{"compound": "Ge6Se5Te", "space_group": "C2/m", "method": "r2SCAN", "atomic volume [A^3/atom]": 23}
{"compound": "monoclinic CH₇N₇O₄", "space_group": "No. 7", "system": "pressure: 2 GPa", "method": "PET-OMAD-S+D3(BJ) (machine-learned potential)", "atomic volume [A^3/atom]": 8, "lab value": "CH7N7O4 (Pc) at ambient pressure: volume = 9.59 Å³/atom (293 K, diffraction)"}
{"compound": "AgCuPdSn", "space_group": "Pmmm", "method": "PET-OMat-S (machine-learned potential)", "atomic volume [A^3/atom]": 17}
{"compound": "monoclinic InYC₃N₆", "space_group": "No. 8", "method": "r2SCAN", "atomic volume [A^3/atom]": 12}